With optB88-vdW, we obtain for cubic YRhPdZn (F-43m) a density of electronic states g(E) within roughly 0.2 eV on either side of the Fermi level of 0.518 states/eV per atom and a mean Fermi velocity ⟨v_F⟩ of 4.277 10⁵ m/s.
Calculations on SnSeS (P2/m) with LDA yield a cell volume per atom of 23.7 A^3/atom.
Calculations on YLa2Al2 (Cmmm) with PBEsol yield a lowest optical phonon frequency at Γ (imaginary shown as negative) of 76.24 cm-1.
With LDA, we obtain for tetragonal GeS2 (I-42d) (remark: doubtful: it relaxed to a cell whose proportions differ from the given one's by over 8%) a cell volume per atom of 22.0 A^3/atom. Experimentally, it has a volume of 22.88 Å³/atom (diffraction).
Calculations on tetragonal MoAuAl (I4mm) with r2SCAN-L yield a cell volume per atom of 15.9 A^3/atom.
With mBEEF, we obtain for CsVOCl4 (C2) a cell volume per atom of 29.2 A^3/atom.
With PBEsol, we obtain for Nb6TeSe (Pm-3) a compression modulus of 182 GPa.
With HSE06, we obtain for tetragonal YCuMnGe2 (I-4m2) (uniaxial strain ε = +0.75% along [110]) a lowest optical phonon frequency at Γ (imaginary shown as negative) of 88.64 cm-1.
Calculations on trigonal CaMgVI6 (P312) (+1% equibiaxial strain in (0001)) with HSE06+D3 yield a largest on-site spin moment of 2.680 μ_B, a strain energy per atom of 1.462 meV atom⁻¹ and a half-trace of the in-plane stress tensor (compression negative) of 0.476 GPa.
Calculations on Ti2NbSb (P4/mmm) with PBEsol yield a cell volume per atom of 17.6 A^3/atom.
With r2SCAN+D3(BJ), we obtain for Lu2CCl2 (R-3m) (at 1.5 GPa) an a-axis lattice constant of 3.559 Å, a c of 26.51 Å, a density ρ of 7.414 g/cc, a mean nearest-neighbor separation of 2.525 Å, a shortest center-to-vertex distance in the C coordination polyhedron of 2.425 Å and a largest C–ligand distance in the first coordination shell of 2.425 Å. Experiment gives Lu2CCl2 (3-layer polytype, R-3m) at ambient pressure a = 3.602, c = 27.16 Å (X-ray diffraction).
With PBEsol, we obtain for Ga4AlN5 (I-4m2) a lowest optical phonon frequency at Γ (imaginary shown as negative) of 128.2 cm-1.
With PBEsol, we obtain for hexagonal Ba2SrCl6 (P-62m) (sheared by +3% between the [1-100] and [0001] axes) a lowest optical phonon frequency at Γ (imaginary shown as negative) of 54.81 cm-1, an average high-frequency dielectric constant of 3.432 and a directionally averaged long-wavelength refractive index of 1.853.
With N12, we obtain for MgIn2 (R32) (remark: doubtful) a density of electronic states g(E) within roughly 0.2 eV on either side of the Fermi level of 0.397 states/eV per atom.
Calculations on trigonal NaLiMgTe2 (P3m1) with PET-OMat-S (machine-learned potential) yield a compression modulus of 23 GPa.
With r2SCAN, we obtain for cubic Sr2ScNbO6 (Fm-3m) (same cell size and shape as Ba2ScNbO6) a calculated direct band gap of 3.160 eV.